First-principles data

TiBN₂ [#15] by r2SCAN → density 3.91 g/cm³, signed distance to the hull of all other phases (positive above) 524 meV atom⁻¹, cohesive energy of the solid 6.25 eV atom⁻¹, N(EF) 0.19 per eV per atom
SrMnO2 [Pmmn] by r2SCAN → maximum on-site magnetic moment 3.93 μB, spontaneous magnetization 0.00 T, energy of the lowest non-ferromagnetic order relative to the ferromagnetic state -106 meV per magnetic atom
L12 LaSn3 [Pm-3m] by r2SCAN → net magnetization 0.0 μB per atom
Ta₃FeO₆F₆ [#2] by r2SCAN+U+rVV10 → calculated VBM–CBM gap 2.2 eV
rutile GeO₂ [#136] by SCAN → mean atomic volume 9 Å³/atom [measured: volume 9.22 Å³/atom (diffraction)]
Mo5O14Cl2 [Cm] by HSE06+D3 (remark: near a switch in D3) → HSE06 bulk modulus 42 GPa, shear modulus calculated with the HSE06 hybrid functional 32 GPa, Young's modulus E from the HSE06 hybrid functional 77 GPa
graphane (CH) [#164] by r2SCAN → bulk modulus 70 GPa
TiK₂Rb₂SiF₁₂ [#166] by r2SCAN → density 3.18 g/cm³, signed distance to the hull of all other phases (positive above) 17 meV atom⁻¹, cohesive energy of the solid 4.74 eV atom⁻¹
Fe₂O₅P [#15] by r2SCAN+U → bulk modulus 166 GPa
ReFeF₇ [#1] by r2SCAN+U+rVV10 → density 5.75 g/cm³, signed distance to the hull of all other phases (positive above) 64 meV atom⁻¹
Cu₂BaS₂ [#14] by r2SCAN → mean atomic volume 21 Å³/atom [measured: Cu2BaS2 (Pnma): volume 19.67 Å³/atom (diffraction)]
Ni₃ZnO₄ [#65] by r2SCAN+U → maximum on-site magnetic moment 1.69 μB, spontaneous magnetization 0.31 T, energy of the lowest non-ferromagnetic order relative to the ferromagnetic state -70 meV per magnetic atom
Zr₂HfO₆ [#14] by r2SCAN → mean atomic volume 12 Å³/atom
AgCuGa2Se4 [I-4], (102) surface by r2SCAN → surface formation energy 0.4 J m⁻²
CmSI [#166] by r2SCAN+rVV10 → shear modulus μ 11 GPa, Young's modulus 29 GPa
HfBaSe₃ [#62], start: r²SCAN by GW (G0W0@r2SCAN) → calculated VBM–CBM gap 1.5 eV
SnCoF₄ [#4] by r2SCAN+U+rVV10 → calculated VBM–CBM gap 2.8 eV
AlRu₃Sb₄ [#6] by r2SCAN+rVV10 → formation enthalpy -0.3 eV atom⁻¹
NbGaCoS₄ [#164] by r2SCAN+rVV10 → maximum on-site magnetic moment 1.18 μB, spontaneous magnetization 0.06 T, abs((N_↑ − N_↓)/(N_↑ + N_↓)) at EF 59 %, energy of the lowest non-ferromagnetic order relative to the ferromagnetic state -47 meV per magnetic atom
ScMnMg₃N₄ [#8] by HSE06 → mean atomic volume 12 Å³/atom
Y2Zr2O7 [P1] by AFQMC on cohesion (against r2SCAN) → cohesive energy correction ΔE_coh from AFQMC 0.08 eV atom⁻¹
IrPt₂O₆ [#58] by r2SCAN → mean atomic volume 11 Å³/atom
Fe₄Nb₄TaAs₄ [#87], (2 1 0) surface by r2SCAN → surface formation energy 1.8 J m⁻²
monoclinic WO₂ by HSE06 → density 10.86 g/cm³, signed distance to the hull of all other phases (positive above) 29 meV atom⁻¹ [measured: density 10.8 g/cm³ (monoclinic, 298 K)]